Computed values

Formula, Symmetry, Case, measured, Theory, Remark, Result
K4PtNi, "R-3m, no. 166", -, -, PBEsol, -, net magnetic moment μ 0.01 μB per atom
SnGe9Si2, "P3m1, no. 156", "(0001) biaxial strain, ε = -2.4%", -, GFN1-xTB (tight binding), -, calculated band gap 0.00 eV
W3ZrSe8, Pmm2, -, -, rev-vdW-DF2, -, enthalpy of formation -0.64 eV/atom
LiCa2LaTi4O12, "I4/mmm, no. 139", -, -, AM05, doubtful, hole effective mass m_h* harmonically averaged over directions 2.042 m_e
CdZnSSe, "P3m1, no. 156", "(0001) biaxial strain, ε = -2.4%", -, SevenNet-0 (machine-learned potential), -, strain energy 8.806 meV per atom; mean in-plane stress σ_∥ (positive = tensile) -2.431 GPa
MgCd5S6, "Cm, no. 8", -, -, PBE, -, mean bond length between the Cd site and its 4 nearest neighbours 2.563 Å
Ba3SrH6N2Se12, "P-6, no. 174", -, -, PBE, -, V/N 24.4 Å3/atom
Ti2Co3Al3, "P-4m2, no. 115", "(001) biaxial strain, ε = +0.75%", -, EAM (force field), doubtful: it relaxed to a cell whose proportions differ from the given one's by over 8%, V/N 14.7 Å3/atom
HfTaSi2, R-3m, -1% uniaxial strain along [11-20], -, PBEsol, -, average transverse strain 0.398 %
LiCuCl2, "R-3m, no. 166", under 3 GPa pressure, -, PBE, -, hole effective mass m_h* harmonically averaged over directions 1.758 m_e
fluorite-type CrO2, Fm-3m, -, -, WC, -, largest local magnetic moment (spin contribution) 1.984 Bohr magnetons
SnP3, R-3m, at 2 GPa, SnP3 (R-3m) at ambient pressure: volume 20.65 Å³/atom (diffraction), PET-MAD-S 1.6 (machine-learned potential), -, V/N 20.1 Å3/atom
In4C2Sn, R3m, +1.5% biaxial strain in the (0001) plane, -, rev-vdW-DF2, -, mean density of states in a window of roughly ±0.2 eV centred on E_F 0.329 states/eV per atom; strain energy 3.159 meV per atom; mean in-plane stress σ_∥ (positive = tensile) 1.531 GPa
Ge3C, P63mc, -, -, GFN1-xTB (tight binding), -, K_0 93 GPa
InGaSb2, "P3m1, no. 156", -, -, PET-OMat-S+D3(BJ) (machine-learned potential), -, stiffness matrix element C44 17.21 GPa; Voigt-Reuss-Hill Poisson ratio ν_VRH 0.294; Vickers hardness (empirical model) 3.089 GPa; isotropic aggregate V_P 3.551 km s⁻¹; polycrystalline shear wave velocity 1.918 km s⁻¹; θ_D from elastic constants 200.8 K
CaO2, "I4/mmm, no. 139", in the SrO2 lattice, -, r2SCAN, -, mean nearest-neighbour distance 1.861 Å; mean bond length between the Ca site and its 10 nearest neighbours 2.607 Å
MgCdTe2, "P3m1, no. 156", "(0001) biaxial strain, ε = +0.75%", -, PBEsol, doubtful, average high-frequency dielectric constant 6.950
K3Fe2Cl7, "I4/mmm, no. 139", -, -, PET-OMat-S (machine-learned potential), -, enthalpy of formation -1.48 eV/atom
CdMn3Te4, "P-3m1, no. 164", under 4.5 GPa pressure, -, PBE, -, calculated band gap 0.00 eV
Fe3Pd5, "Pm, no. 6", -, -, MACE-MPA-0 (machine-learned potential), -, lowest optical phonon frequency at Γ (imaginary shown as negative) 61.95 cm⁻¹
SnSiO4, "F222, no. 22", "(001) biaxial strain, ε = -3%", -, HSE06@PBE, -, calculated smallest direct gap 4.095 eV
body-centered cubic K, -, -, "bulk modulus 3.1 GPa (bcc, 298 K)", PBE, -, K_0 4 GPa
TiSe2O6, "P21/c, no. 14", -, -, PBE, -, calculated band gap 2.52 eV
In3GaTe2Se2, "P3m1, no. 156", uniaxially strained by +1% along [1-100], -, PBE+D3(BJ), -, V/N 31.0 Å3/atom
CPb3, P-4m2, "+3% biaxial strain in the (001) plane, other dimensions held", -, PBEsol, doubtful, strain energy 12.53 meV per atom
Ge3HfO8, P2/m, -, -, LDA, -, calculated smallest direct gap 1.428 eV
delafossite CuRhO2, -, -, -, GLLB-SC, -, electron effective mass 0.57 m_e
AgLi3H8N4, "I-4, no. 82", +3% biaxial (001) strain at constant perpendicular cell length, -, AM05, -, calculated smallest direct gap 2.006 eV
Sr3Sn2Te7, "I4/mmm, no. 139", under 2 GPa pressure, -, PBEsol, -, V/N 33.0 Å3/atom
MgCdSn2O6, "R3, no. 146", "(0001) biaxial strain, ε = +2%", -, PBE, doubtful, strain energy 9.262 meV per atom
CaPbZrTiO6, "Pmm2, no. 25", -, -, HSE03, -, calculated band gap 3.40 eV
HfSi4C5, "P3m1, no. 156", -, -, PBE0, -, calculated band gap 2.42 eV